DFT results

Q: What does DFT (LDA) give for a 2D form of FePTe3 (+4% uniaxial strain in its plane, at right angles to a shortest lattice vector, other dimensions held)?
A: The IP is 4.97 eV.

Experiment gives AlCu (C2/m) a volume of 14.03 Å³/atom (diffraction).
Q: What does DFT-PBE give for AlCu (space group Pm-3m) (started as P4/mmm)?
A: The V/N is 13.5 Å³/atom.

When unstrained NiCr2O4 (spinel, Fd-3m) is measured, the optical gap is 1.8 eV (ceramic, 298 K, UV-Vis absorption).
Task: estimate the DFT (r2SCAN) result for NiCr2O4 (space group Fd-3m) (-2.25% uniaxial strain along [001]).
Answer: calculated energy gap 0.00 eV

Task: estimate the DFT (LDA) result for ordered In0.5Al0.5N (space group R3m).
Answer: formation enthalpy -0.87 eV/atom